Computed values

compound  space group  measured  theory  magnetic moment per atom [μB per atom]
Li2CdSiSe2S2  Pmn2_1  -  r²SCAN  0.0
monocalcium ferrite (CaFe2O4)  R3m  -  r²SCAN  0.7
cobalt(IV) oxide (CoO2)  I4/m  -  r2SCAN+rVV10  0.0
Pb3WO5I2  Cmcm  -  r²SCAN  0.0
strontium pentafluoroaluminate (SrAlF5)  C2/c  -  r²SCAN  0.0
Fe2OF4  Cc  -  r2SCAN+U  0.0
demicheleite-(Cl) (bismuth thiochloride)  -  -  HSE06+D3  0.0
K2Bi3  Fmmm  -  r2SCAN+rVV10  0.0
vanadium ferrite (Fe2VO4)  C2/m  Fe2VO4 (cubic inverse spinel, Fd-3m): saturation moment per atom 0.1043 μB (powder, 77 K, magnetometry)  r2SCAN+U  1.0
NaCu2TaS4  Ama2  -  GGA-PBE  0.0
NaBeN  P4/nmm  -  r²SCAN  0.0
Li4WO5  P-1  -  r²SCAN  0.0
LaYN2  R-3m  -  r²SCAN  0.0
LiBSe2  I-42d  -  HSE  0.0
Mn2TiVO6  P1  -  r2SCAN+U  0.1
Hf5Sn2Te3S9  Cm  -  r²SCAN  0.0